Calculated properties

B2 TiRu (Pm-3m, #221), -1.5% [111] uniaxial strain
functional: r2SCAN+SOC
density of electronic states g(E) within roughly 0.2 eV on either side of the Fermi level: 0.224 states/eV per atom
Fermi velocity averaged over the Fermi surface: 7.472 10⁵ m/s
total energy per atom referenced to zero strain: 2.599 meV per atom
uniaxial stress (tension positive): -3.815 GPa

rhombohedral LiAlSn2O6 (lithium aluminum tin oxide) (R3, #146)
functional: PBEsol
effective mass of electrons: 0.32 m_e

rhombohedral C1 O3 Sr1 (R3m, #160), +1% [1-100] uniaxial strain
functional: BEEF-vdW
calculated min. direct gap: 4.735 eV

monoclinic V3GaO8 (vanadium gallium oxide) (Cm, #8)
functional: r2SCANh
maximum local spin moment: 0.784 Bohr magnetons

hexagonal intermetallic Zr2CuZn6 (P6/mmm, #191)
functional: PBEsol
elastic tensor component C33: 133.7 GPa
elastic tensor component C44: 36.20 GPa
ν_VRH: 0.317
polycrystalline longitudinal elastic wave velocity vl: 4.689 km s⁻¹
transverse wave speed cT in a polycrystalline solid: 2.428 km s⁻¹
elastic Debye temperature θD: 325.1 K

hexagonal ordered W0.5Mo0.5S2 (P-6m2, #187), -3% [11-20] uniaxial strain
functional: rev-vdW-DF2
remark: without LO-TO splitting
ω_max(Γ): 464 cm⁻¹

orthorhombic ordered Ga2S2Te0.5Se0.5 (Imm2, #44)
functional: HSE06
remark: doubtful: it includes the strain energy of another functional's geometry
mixing energy relative to Ga2S2Te and Ga2S2Se in the I41md structure: 1.592 meV per atom

Heusler TiCu2In (Fm-3m, #225)
functional: HSE06
V/N: 15 Å^3/atom
measured: volume 15.05 Å³/atom (diffraction)

orthorhombic Al2 As1 Ga2 N3 (Cmm2, #35)
functional: MS-PBEl
remark: doubtful: it includes the strain energy of another functional's geometry
formation energy per atom: -0.4 eV per atom

tetragonal intermetallic Hf4W (I4/m, #87)
functional: r2SCAN+rVV10
formation energy per atom: 0.1 eV per atom

monoclinic Ga3 N2 Sb1 (Cm, #8)
functional: HSE06
calculated bandgap: 0.0 eV

Ca3In2Ge (Cmmm)
functional: r2SCAN+rVV10
remark: doubtful
density of electronic states g(E) within roughly 0.2 eV on either side of the Fermi level: 0.240 states/eV per atom

monoclinic Br1 C3 N1 (P21/m, #11), 1 GPa
functional: r2SCAN+rVV10+SOC
calculated min. direct gap: 3.613 eV

tetragonal intermetallic NiAu2Zn (P4mm, #99)
functional: PBEsol
formation energy per atom: -0.1 eV per atom

trigonal PbAg2S2 (lead silver sulfide) (P-3m1, #164)
functional: TASK
effective mass of electrons: 0.21 m_e

MnP-type WP (Pnma, #62), +4.5% biaxial strain parallel to (001), zero out-of-plane strain
functional: SCAN
density of electronic states g(E) within roughly 0.2 eV on either side of the Fermi level: 0.481 states/eV per atom